According to PET-OMAD-S (machine-learned potential), Pb6CdS7 (I4/mmm) (+1% biaxial strain in the (001) plane) has a V/N of 25 Å³/atom. According to DFT (PBEsol), LiICl2 (P63/mmc) (at 2 GPa) has a V/N of 24 Å³/atom. According to hybrid DFT (HSE06), CsRbV2N4 (F-43m) (-3.6% biaxial strain in the (001) plane, other dimensions held) has a nearest-neighbor distance averaged over all atoms of 2.133 Å, a shortest center-to-vertex distance in the Cs coordination polyhedron of 3.307 Å and a longest center-to-vertex distance in the Cs coordination polyhedron of 3.485 Å. At the r²SCAN+rVV10 level, monoclinic Cu2MoSe4 (C2) shows a calculated density of 5.607 g/cc and a nearest-neighbor distance averaged over all atoms of 2.376 Å. According to vdW-DF2, cubic Rb2CuTlF6 (Fm-3m) has a magnetic moment of 0.0 μB/atom. At the rSCAN level, cubic YCoZn4 (F-43m) (pressurized to 5 GPa) shows a directional harmonic mean hole mass ⟨1/mh*⟩⁻¹ of 0.206 m_0. At the DFT (PBEsol) level, Sr4ZnCdSn4O2S12 (P-4) shows a me* of 0.23 m_0. According to hybrid DFT (HSE06), Sc5Co4Sb (P4/mmm) (spins ferromagnetic) has a magnetic moment of 0.1 μB/atom. At the WC level, cubic BaSrLuFeO6 (F-43m) shows a me* of 0.65 m_0. At the hybrid DFT (HSE06) level, orthorhombic Zr3GeP (Cmcm) shows a DOS near EF (about ±0.4 eV) of 0.471 states/eV per atom. According to r²SCAN+rVV10, hexagonal Laves phase YOs2 has a calculated bandgap energy of 0.0 eV. In the lab, YOs2 (P63/mmc) shows a band gap of 0 eV (C14, a metal, no gap). According to hybrid DFT (HSE06), B1 YN has a calculated Eg (direct) of 1.537 eV. Experiment gives YN (Fm-3m) a smallest direct gap of 1.45 eV (powder, optical absorption edge). According to PET-OMAD-S (machine-learned potential), LiZrPd2 (P63/mmc) has a lowest zone-center optical phonon frequency (negative if imaginary) of 81.17 cm^-1. At the hybrid DFT (HSE06) level, tetragonal ZnMnAsO (P4/nmm) (+−+− spin arrangement) shows a magnetic moment of 0.0 μB/atom. At the DFT (PBEsol) level, UPtSn (P-62m) (+1.5% uniaxial strain along [1-100]) shows a length of lattice vector a of 7.386 Å, a lattice constant c of 4.093 Å, a calculated density of 14.31 g/cc, a nearest-neighbor distance averaged over all atoms of 2.852 Å and a strain averaged over the two transverse directions of -0.547 %. According to DFT (r2SCAN), CsUAuTe3 (Cmcm) has an E_f of -1.0 eV per atom.